DFT results

L10 CoPt, ε$_{biax}$ = -2.25% in the (001) plane
functional: OFR2
net moment: 1.1 μB/atom
experiment: unstrained CoPt (P4/mmm): net moment 1.2 μB/atom

Mn3Co2PtNi2 (Fmm2), +2.4% biaxial strain in the (001) plane
functional: HSEsol
remark: doubtful: the run may have ended in a false, metastable or unconverged electronic or spin state
net moment: 0.0 μB/atom